Within r²SCAN+rVV10, NaNO2 [Imm2] is found to have a bulk modulus of 33 GPa. Experimentally, it has a bulk modulus of 21.9 GPa (single crystal, X-ray diffraction in a diamond anvil cell). hexagonal nickel monophosphide [P63/mmc] was studied in r2SCAN, where its bulk modulus equals 179 GPa. Within r²SCAN+rVV10, monoclinic AlHf3S6 [C2/m] is found to have a bulk modulus of 63 GPa. Within r²SCAN+rVV10, orthorhombic Si3Se2S4 [Fdd2] is found to have a bulk modulus of 26 GPa.